First-principles data

trigonal Zn2SSe (#156) by rev-vdW-DF2 => hole mass (harmonic mean over directions) 0.314 m_e
Cs4PdPtC4 (P-3m1), 1 + 1 superlattice by LDA (remark: doubtful) => hole mass (harmonic mean over directions) 0.489 m_e
chalcopyrite CuGaS2 (I-42d) by BLYP => hole mass (harmonic mean over directions) 0.330 m_e; vs lab value: hole mass 0.69 m_e (single crystal, Hall-effect analysis)
HgZnS2 (P3m1) by LDA (VWN) (remark: doubtful: the gap is so narrow that the bands may be inverted) => hole mass (harmonic mean over directions) 0.125 m_e
HfSnGeSiO8 (Cmmm), 2 + 2 superlattice by r²SCAN => hole mass (harmonic mean over directions) 1.548 m_e
B4 magnesium monoxide by GGA-PBE => hole mass (harmonic mean over directions) 1.010 m_e
K2PtC2 (P-3m1) by r²SCAN (remark: doubtful) => hole mass (harmonic mean over directions) 0.471 m_e
RbAu3PBr (P3m1) by GGA-PBE => hole mass (harmonic mean over directions) 0.349 m_e
SiGeN2O (Cm), 1 + 1 superlattice by GGA-PBE (remark: doubtful) => hole mass (harmonic mean over directions) 3.000 m_e
SnGeC2 (P63mc) by GLLB-SC => hole mass (harmonic mean over directions) 0.291 m_e
orthorhombic In2IBr (#38), 3/3 superlattice by GGA-PBE => hole mass (harmonic mean over directions) 0.232 m_e
trigonal yttrium aluminum gallium nitride Y4AlGaN6 (#164), 1/1 superlattice by GGA-PBE => hole mass (harmonic mean over directions) 0.501 m_e
monoclinic InGa2AlAs2P2 (#6), 1/1 superlattice by PBEsol+D3(BJ) => hole mass (harmonic mean over directions) 0.170 m_e
monoclinic Mo2W2S4Se3Te (#6), 1/1 superlattice by rSCAN => hole mass (harmonic mean over directions) 0.858 m_e
CuPt-ordered GaAlAs2 by GGA-PBE => hole mass (harmonic mean over directions) 0.145 m_e
CaCl2-type CaBr2 (Pnnm) by LDA => hole mass (harmonic mean over directions) 0.818 m_e